First-principles data

PET-OMat-S (machine-learned potential) predicts that Nb2W3Ni in #5 (P = 8 GPa) has a cell volume per atom of 15.8 Å³ per atom.
HSE06 gives KC2N2I in #12 (ε_[010] = +2%, uniaxial) a cell volume per atom of 27.0 Å³ per atom.
PET-OMat-S (machine-learned potential) predicts that AlWTiHf2N5 in #44 (ε_[010] = +1%, uniaxial) has a cell volume per atom of 10.4 Å³ per atom.
LDA gives LiLuS2 in #166 a cell volume per atom of 18.1 Å³ per atom.
N12 predicts that MgAg2SiTe4 in #121 has a cell volume per atom of 30.6 Å³ per atom.
r2SCAN predicts that Sc2Pt6B in Fm-3m has a cell volume per atom of 15.3 Å³ per atom.
In the lab, C12H4I4O2S4 (P-1) at ambient pressure shows a volume of 17.76 Å³/atom (300 K, diffraction). LDA gives C12H4I4O2S4 in #2 (P = 1.5 GPa) a cell volume per atom of 14.2 Å³ per atom.
PBEsol predicts that Ir4CoAl5 in #123 has a cell volume per atom of 13.0 Å³ per atom.
GFN1-xTB (tight binding) predicts that VW3Se8 in #44 has a cell volume per atom of 18.0 Å³ per atom.
In the lab, S (C2/c) at ambient pressure shows a volume of 25.31 Å³/atom (163 K, diffraction). rev-vdW-DF2 predicts that sulfur in #15 (P = 6 GPa) has a cell volume per atom of 19.3 Å³ per atom.
r2SCAN gives BeCd6Te7 in R3 a cell volume per atom of 33.1 Å³ per atom.
PBEsol predicts that Hf3SnO8 in #166 has a cell volume per atom of 10.7 Å³ per atom.
HSE06 predicts that Al4SnGeTe2 in #82 (ε_[110] = -1.2%, uniaxial) has a cell volume per atom of 28.3 Å³ per atom.
HSE06 predicts that HfRh4Ag2Si in P4/mmm has a cell volume per atom of 14.9 Å³ per atom.
PBEsol predicts that Ti6NiAl in #200 ((001)-plane biaxial strain: +0.5%) has a cell volume per atom of 15.3 Å³ per atom.
r2SCAN gives Fe4GaAl5 in #123 (opposite spins on successive (110) layers) a cell volume per atom of 12.9 Å³ per atom.
r2SCAN predicts that HgZnS2 in P63mc has a cell volume per atom of 22.6 Å³ per atom.
PBEsol gives tetracobalt nitride in #221 ((001)-plane biaxial strain: +1.5%) a cell volume per atom of 10.2 Å³ per atom.
PBEsol predicts that Mn5Pt3 in #123 (remark: doubtful) has a cell volume per atom of 13.5 Å³ per atom.
PBEsol gives copper germanium sulfide in #8 (ordered Imm2 structure) (remark: doubtful: it relaxed to a cell whose proportions differ from the given one's by over 8%) a cell volume per atom of 18.0 Å³ per atom.
In experiments on In (I4/mmm), the volume is 25.49 Å³/atom (diffraction). PET-OMat-S (machine-learned potential) gives bcc indium a cell volume per atom of 27.7 Å³ per atom.
In experiments on unstrained RhGa (Pm-3m), the volume is 13.55 Å³/atom (diffraction). PBEsol gives RhGa in #198 ((001)-plane biaxial strain: +1%) a cell volume per atom of 14.0 Å³ per atom.
vdW-DF3-opt1 gives Pd3In in #221 a cell volume per atom of 15.8 Å³ per atom.
When Cr3B4 (Immm) at ambient pressure is measured, the volume is 8.20 Å³/atom (diffraction). PET-OMat-S (machine-learned potential) predicts that Cr3B4 in #71 (P = 4 GPa) has a cell volume per atom of 7.9 Å³ per atom.